Formula	Space group	System	Method	Volume [Å³ per atom]	observed
HfZrCN	R3m	-1% biaxial strain in the (0001) plane	PET-OMAD-S (machine-learned potential)	11.9	-
trigonal GaBNP	P3m1	pressurized to 15 GPa	MACE-MPA-0 (machine-learned potential)	10.8	-
tetragonal YSc₃InN₅	I4mm	-	MACE-MPA-0 (machine-learned potential)	12.6	-
orthorhombic Sc₂PCl	Fmmm	pressurized to 9 GPa	LDA	16.7	-
cubic In₃GaP₄	P4̄3m	-1% [111] uniaxial strain	PET-MAD-S 1.6 (machine-learned potential)	24.1	-
tetragonal ZrSi₂N₄	I4̄2d	-	PBE	10.7	-
LaCo2Ge2	I4/mmm	at 8 GPa	PET-OMat-S (machine-learned potential)	16.2	-
B4 MgSe	-	-	PBEsol	26.2	-
tetragonal AlVSe₄	I4̄	+2.4% equibiaxial strain in (001)	PBEsol	25.9	-
monoclinic Se	C2/m	-	r²SCAN+rVV10	22.6	Se (P21/c): volume = 30.28 Å³/atom (diffraction)
Al2Zr2O7	C2/m	at 8 GPa	r²SCAN	11.6	-
SnGeSi2O8	Imm2	+2% biaxial strain in the (010) plane	PBEsol	9.6	-
rock-salt InN	Fm-3m	-	PBE	13.1	InN (P63mc): volume = 15.39 Å³/atom (diffraction)
hexagonal La2O2S	P-3m1	+1.2% biaxial strain in the (11-20) plane	PET-OMat-S (machine-learned potential)	20.2	unstrained La2O2S (P-3m1): volume = 19.70 Å³/atom (diffraction)
monoclinic Bi₄Se₃Te₃	Cm	-	LDA	29.7	-
cuprite (Cu₂O)	-	-	PBE	13.4	volume = 12.96 Å³/atom (diffraction)
orthorhombic RbY₂CuS₄	Cmcm	-	PET-MAD-S 1.6 (machine-learned potential)	23.5	-
hexagonal Be	P6₃/mmc	pressurized to 16 GPa	PBEsol	7.1	Be (P63/mmc) at ambient pressure: volume = 8.11 Å³/atom (diffraction)
orthorhombic HfPdSi	Pnma	-	CHGNet 0.3.0 (machine-learned potential)	16.3	volume = 16.05 Å³/atom (diffraction)
cubic NiCu	Pm3̄m	-	PBE	11.4	-
tetragonal Fe₄SbAs	P4mm	-2.4% equibiaxial strain in (110)	PET-OMat-S (machine-learned potential)	14.4	-
wurtzite CdSe	P6₃mc	-	PET-OMat-S (machine-learned potential)	29.9	volume = 28.05 Å³/atom (diffraction)
cubic SrScIr₄	F4̄3m	-	SevenNet-l3i5 (machine-learned potential)	18.2	-
In2AlP2Sb	Imm2	-0.75% biaxial strain in the (100) plane	PET-OMAD-S (machine-learned potential)	26.2	-